{"compound": "ilmenite-type MnNiO₃", "system": "-2.4% (112̄0) biaxial strain", "method": "PBEsol", "out-of-plane strain ε⊥ for the (112̄0) orientation [%]": 2.000}
{"compound": "NiO", "system": "nanosheet, under an in-plane biaxial strain of -1.5%", "method": "LDA", "DOS near EF (about ±0.2 eV) [states/eV per atom]": 1.107, "largest atomic spin magnetic moment [Bohr magnetons]": 0.001, "spin polarization around the Fermi energy [%]": -23.36}
{"compound": "TiSiC₂", "space_group": "P6₃mc, #186", "method": "PBEsol", "calculated band gap [eV]": 1.13}
{"compound": "Cu₂GaAlTe₄", "space_group": "I4̄, #82", "system": "uniaxial [100] strain of +1.2%", "method": "PBE", "mean atomic volume [Å³/atom]": 28.3}
{"compound": "SrHg₂As₂", "space_group": "P3̄m1, #164", "method": "r²SCAN", "DOS near EF (about ±0.2 eV) [states/eV per atom]": 0.061}
{"compound": "MgZnO2", "space_group": "P3m1", "system": "P3m1 order with 33% unlike pairs", "method": "PBEsol+D3", "mean atomic volume [Å³/atom]": 11.8}
{"compound": "β-Ga₂O₃", "space_group": "C2/m, #12", "system": "uniaxial [010] strain of +1%", "method": "SevenNet-0+D3(BJ) (machine-learned potential)", "mean atomic volume [Å³/atom]": 10.8, "lab value": "unstrained Ga2O3 (C2/m): volume = 10.44 Å³/atom (273 K, diffraction)"}
{"compound": "MgPb", "space_group": "Pmma", "system": "+1.5% biaxial strain in the (001) plane", "method": "MACE-MPA-0 (machine-learned potential)", "mean atomic volume [Å³/atom]": 26.5}